DFT results

[TM] tetragonal Ti3MoAl2 intermetallic [P4/mmm], at 8 GPa: volume = 15.1 Å³ per atom
[PET-OMat-S+D3(BJ) (machine-learned potential)] triclinic C28H30O2S2 [P-1]: volume = 9.2 Å³ per atom [observed: volume = 9.95 Å³/atom (293 K, diffraction)]
[r2SCAN meta-GGA] rhombohedral zinc aluminum carbide ZnAl2C [R-3m]: volume = 14.6 Å³ per atom
[r2SCAN meta-GGA] monoclinic magnesium mercury sulfide MgHg2S3 [Cc], [010] axis strained uniaxially by -2.4%: volume = 24.7 Å³ per atom